Compound & Space group & System & Functional & Remark & Result & measured \\
\hline
zirconium titanate (ZrTiO4) & P2_1/m & (010) surface, d_slab = 7.7 Å & PBEsol & - & mean nearest-neighbor separation 1.859 angstrom; film thickness t from the outermost nuclear positions 6.224 angstrom; shortest interatomic contact 1.797 angstrom & - \\
MgSnPb3Se3Te2 & Cm & - & SevenNet-0 (machine-learned potential) & - & E_f -0.58 eV/atom & - \\
cobalt (Co) & - & (001)-oriented film, ~10 Å thick, outermost Co replaced by Cu & rVV10 & doubtful & magnetic moment 1.04 μ_B/atom & - \\
Ni2MnGa(100) surface & I4/mmm & d_slab = 7.5 Å & SevenNet-l3i5 (machine-learned potential) & - & γ_surf 1.57 J m⁻² & - \\
MgZn2Te3(11-20) surface & P3m1 & d_slab = 6.5 Å & PBEsol & - & calculated band gap 1.69 eV & - \\
M'-lutetium tantalate & - & - & PBEsol & - & unit-cell parameter a 5.057 angstrom; b-axis lattice constant 5.386 angstrom; lattice parameter c 5.231 angstrom; mass density 9.850 g/cm³; mean nearest-neighbor separation 1.971 angstrom; conventional unit-cell parameter β 96.40 ° & a = 5.237, b = 5.424, c = 5.058 Å (M'-type fergusonite, P2/a, ceramic, P2/a setting, powder XRD, on the paper's own axes); LuTaO4 (phase not stated): density = 9.75 g/cm³ \\
TaW2ZrSe8 & Pmm2 & - & GFN1-xTB (tight binding) & - & calculated band gap 0.00 eV & - \\
Mg3ZnO4 & P-43m & - & rigid-ion Morse (force field) & - & bulk modulus B_0 128 GPa & - \\
WMoS2Se2 & Cm & ultrathin sheet, thickness of 2 layers & r2SCAN+D3(BJ) & - & mean nearest-neighbor separation 2.445 angstrom; vertical distance between the top and bottom atoms 9.777 angstrom; average layer spacing d_avg 6.417 angstrom & - \\
Sc5AlN6 & C2/m & - & PBE & - & E_f -1.74 eV/atom & - \\
Si4CGe3 & R3m & neutral germanium vacancy defect (site 2 of 3), calculated in a cell of 32 atoms & GFN1-xTB (tight binding) & - & DOS within ~0.4 eV of E_F 0.169 states/eV per atom & - \\
TaCo2Al(110) surface & P4/mmm & d_slab = 9.8 Å & r2SCAN & - & DOS within ~0.2 eV of E_F 0.866 states/eV per atom & - \\